crystal & symmetry & theory & result & lab value \\
\hline
tetragonal Ti$_{2}$IrIn & P4/mmm, tetragonal & r²SCAN & lightness in the CIE L*a*b* color space 77; a* 3; yellowness (b*) 3; C* value in CIELAB color space 4 & - \\
monoclinic LaCrN$_{3}$ & C2/c, monoclinic & r²SCAN & mean atoms-in-molecules (AIM) basin volume for La 19.0 Å³; mean atoms-in-molecules (AIM) basin volume for Cr 8.0 Å³; mean atoms-in-molecules (AIM) basin volume for N 15.7 Å³ & - \\
triclinic BaCu$_{2}$(AsO$_{4}$)$_{2}$ & P$\bar{1}$, triclinic & r2SCAN+U & largest sphere-integrated spin magnetic moment 0.70 μB & - \\
trigonal Rb$_{2}$SeF$_{6}$ & P$\bar{3}$m1, trigonal & HSE06 & calculated band gap 5.4 eV & - \\
cubic Rb$_{2}$PtH$_{6}$ & Fm$\bar{3}$m, cubic & r2SCAN shifted to the HSE06 gap & zero-frequency electronic refractive index 1.71; optical dielectric constant 2.92; index of refraction at 589 nm 1.75; Abbe coefficient 27; threshold energy for direct absorption of 1 per micrometer 5.09 eV; calculated absorption onset energy minus bandgap 0.01 eV & - \\
orthorhombic Ca$_{11}$SnSb$_{9}$ & Iba2, orthorhombic & r2SCAN+rVV10 & tin electric field gradient (V$_{zz}$) 7.14 ×10²¹ V/m²; tin electric field gradient (EFG) asymmetry parameter 0.55 & - \\
hexagonal Sr$_{2}$Au$_{2}$SbAs & P$\bar{6}$m2, hexagonal & r2SCAN+rVV10 & ε$_{2}$ at 0.5 eV excluding the intraband (Drude) term 5.2; ε$_{2}$ at 0.75 eV excluding the intraband (Drude) term 8.9; ε$_{2}$ at 1 eV excluding the intraband (Drude) term 7.7; ε$_{2}$ at 1.25 eV excluding the intraband (Drude) term 6.1; ε$_{2}$ at 1.5 eV excluding the intraband (Drude) term 5.6; ε$_{2}$ at 2 eV excluding the intraband (Drude) term 17 & - \\
PtGeO4 & Cmmm & r²SCAN & volume 10 Å³/atom & - \\
tetragonal NpFeCoP$_{2}$ & I$\bar{4}$m2, tetragonal & r²SCAN & bulk resistivity times mean free path along the axis where the product is largest 37.1 ×10⁻¹⁶ Ω m² & - \\
rhombohedral CaLa$_{4}$Y$_{3}$S$_{8}$ & R$\bar{3}$m, rhombohedral & r²SCAN & R(450 nm) 21 %; R(550 nm) 33 %; R(633 nm) 60 %; R(650 nm) 65 % & - \\
hexagonal Hf$_{2}$BiP & P6$_{3}$/mmc, hexagonal & r²SCAN & hafnium electric field gradient (V$_{zz}$) -3.83 ×10²¹ V/m²; hafnium electric field gradient (EFG) asymmetry parameter 0.00; magnitude of e²qQ/h at the Hf site 312 MHz; highest-frequency Hf NQR line 66.9 MHz; bismuth electric field gradient (V$_{zz}$) -11.5 ×10²¹ V/m²; bismuth electric field gradient (EFG) asymmetry parameter 0.00 & - \\
ytterbium stannate pyrochlore & - & r²SCAN & B$_{0}$ 186 GPa & bulk modulus 192.2 GPa (powder, ultrasonic resonance) \\
trigonal RbKMnCl$_{6}$ & P312, trigonal & r2SCAN+U+rVV10 & effective density of states for holes at T = 300 K 2.7e+21 cm⁻³; splitting between the top valence band and the next same-spin band 0.00 eV; energy offset to the valence-band maximum of the other spin channel 0.01 eV & - \\
YScSbTe & R3m & r2SCAN+rVV10 & Fermi-level density of states 0.50 per eV per atom & - \\
triclinic C$_{12}$H$_{8}$AgF$_{6}$N$_{6}$P & P$\bar{1}$, triclinic & r2SCAN+rVV10 & energy above hull (E$_{hull}$) 275 meV atom⁻¹; E$_{coh}$ 4.97 eV/atom; crystal density 2.23 g/cm³ & - \\
Y4AsPTe2 & P2/m & r2SCAN+rVV10 & B$_{0}$ 77 GPa & - \\
rhombohedral NiHf$_{3}$S$_{6}$ & R$\bar{3}$, rhombohedral & r²SCAN & bulk resistivity times mean free path along the axis where the product is largest 61.1 ×10⁻¹⁶ Ω m² & - \\
tetragonal Nb$_{3}$Ru$_{4}$Zn & I4/mmm, tetragonal & r²SCAN & ε$_{2}$ at 0.5 eV excluding the intraband (Drude) term 73; ε$_{2}$ at 0.75 eV excluding the intraband (Drude) term 40; ε$_{2}$ at 1 eV excluding the intraband (Drude) term 31; ε$_{2}$ at 1.25 eV excluding the intraband (Drude) term 31; ε$_{2}$ at 1.5 eV excluding the intraband (Drude) term 33; ε$_{2}$ at 2 eV excluding the intraband (Drude) term 38 & - \\
Mn2SnS6 & C2/m & r2SCAN+rVV10 shifted to the HSE06 gap & zero-frequency electronic refractive index 3.43; optical dielectric constant 11.8; index of refraction at 589 nm 4.19; birefringence in the long-wavelength limit 0.606; birefringence value (Δn) at λ = 589 nm 0.983; threshold energy for direct absorption of 1 per micrometer 1.40 eV & - \\
tetragonal ScAg$_{2}$Zn & I$\bar{4}$m2, tetragonal & r²SCAN & hyperbolic spectral bandwidth Δ(ħω) 0.00 eV; absorptive part ε$_{2}$ of the interband dielectric function averaged from 800 to 2500 nm 31 & - \\
orthorhombic CaNi$_{5}$P$_{3}$ & Cmcm, orthorhombic & r²SCAN & hyperbolic spectral bandwidth Δ(ħω) 0.00 eV; absorptive part ε$_{2}$ of the interband dielectric function averaged from 800 to 2500 nm 34 & - \\
SrCa7Mn5Ti3O23 & P1 & r2SCAN+U & strontium electric field gradient (V$_{zz}$) 3.94 ×10²¹ V/m²; strontium electric field gradient (EFG) asymmetry parameter 0.61; magnitude of e²qQ/h at the Sr site 29.1 MHz; highest-frequency Sr NQR line 4.69 MHz & - \\
Sr3Pd4In4 & I-43m & r²SCAN & R(450 nm) 49 %; R(550 nm) 44 %; R(633 nm) 56 %; R(650 nm) 61 % & - \\
tetragonal Ti$_{4}$Ni$_{3}$Ru & P4/mmm, tetragonal & r²SCAN & Fermi-level density of states 0.78 per eV per atom & - \\
monoclinic NbRh & P2/m, monoclinic & r²SCAN & R(450 nm) 57 %; R(550 nm) 59 %; R(633 nm) 62 %; R(650 nm) 62 % & - \\
monoclinic C$_{10}$H$_{2}$F$_{4}$ & P2$_{1}$/c, monoclinic & r2SCAN with spin–orbit coupling & VB spin splitting 0.00 meV; linear-in-k valence-band spin-splitting parameter 0.00 eV Å; conduction-band spin splitting 0.00 meV; SOC-induced spin-splitting parameter α (conduction band) 0.00 eV Å & - \\
rhombohedral Sr$_{2}$Pt$_{3}$O$_{8}$ & R$\bar{3}$m, rhombohedral & r2SCAN with spin–orbit coupling & VB spin splitting 0.00 meV; linear-in-k valence-band spin-splitting parameter 0.00 eV Å; conduction-band spin splitting 0.00 meV; SOC-induced spin-splitting parameter α (conduction band) 0.00 eV Å & - \\
monoclinic NiInZrTe$_{3}$ & P2$_{1}$/m, monoclinic & r2SCAN+rVV10 & enthalpy of formation -0.6 eV/atom & - \\
C22H20N2O3 & P1 & r2SCAN+rVV10 & rigidity modulus 4.4 GPa; E-modulus 11.8 GPa; Poisson's ratio (μ) 0.34; crystal density 1.37 g/cm³; bulk modulus 11.9 GPa; universal anisotropic index 2.8 & - \\
Ca12MgCu6 & Im-3 & r²SCAN & calcium electric field gradient (V$_{zz}$) 1.35 ×10²¹ V/m²; calcium electric field gradient (EFG) asymmetry parameter 0.62; magnitude of e²qQ/h at the Ca site 1.34 MHz; highest-frequency Ca NQR line 0.275 MHz; magnesium electric field gradient (V$_{zz}$) 0.00 ×10²¹ V/m²; copper electric field gradient (V$_{zz}$) 3.32 ×10²¹ V/m² & - \\
monoclinic Sn(SeO$_{3}$)$_{2}$ (stannic selenite) & P2$_{1}$/c, monoclinic & r²SCAN & electron density-of-states effective mass 1.7 mₑ; 300 K effective density of conduction-band states N$_{C}$ 5.5e+19 cm⁻³; energy separation to the next conduction band 0.55 eV; hole effective mass m$_{h}$* 3.3 mₑ; hole DOS effective mass 4.3 mₑ; effective density of states for holes at T = 300 K 2.3e+20 cm⁻³ & - \\
Sc4Ru7Ge6 & Im-3m & r²SCAN & Sc-3d N(E$_{F}$) per eV per Sc atom 0.26; Ru-4d N(E$_{F}$) per eV per Ru atom 1.14; Ge-4s N(E$_{F}$) per eV per Ge atom 0.020; Ge-4p N(E$_{F}$) per eV per Ge atom 0.27 & - \\